Experimentally, ScS (Fm-3m) has a band gap of 0 eV (a metal, no gap). We ran r²SCAN+rVV10 on rocksalt scandium monosulphide and found that its calculated band-gap energy is 0.0 eV.

We ran rev-vdW-DF2 on PbIBr (space group P21/m) and found that its calculated band-gap energy is 2.2 eV.